## Y3NbO7 (space group Cmcm)
PBE0@PBE results
computed bandgap energy: 5.50 eV

## CuBiOTe (space group P4/nmm)
DFT (r2SCAN) results
remark: doubtful: the gap is so narrow that the bands may be crossed or inverted
computed bandgap energy: 0.11 eV
experiment: band gap = 0.4 eV (approximate value)

## 1T-tin(IV) selenide, two-dimensional structure, 2-layer
hybrid DFT (HSE06) results
computed bandgap energy: 1.30 eV
experiment: bulk SnSe2 (P-3m1): band gap = 1.0 eV

## Na4H3F (space group P4/mmm), (110) facet, thickness t = 12.0 Å
HSE06@PBE results
computed bandgap energy: 4.34 eV

## marcasite-type ruthenium diantimonide
LAK results
computed bandgap energy: 0.29 eV
experiment: band gap = 0.29 eV (orthorhombic marcasite-type, single crystal, electrical resistivity)

## wurtzite gallium(III) nitride, (10-10) facet, thickness t = 11.0 Å
r2SCAN+rVV10 results
computed bandgap energy: 1.91 eV
experiment: bulk GaN (P63mc): band gap = 3.4 eV (bulk)

## ZrOTe (space group P2_13)
HSE06@PBE results
computed bandgap energy: 2.17 eV

## Al2TeSe (space group R3m)
hybrid DFT (HSE06) results
computed bandgap energy: 1.62 eV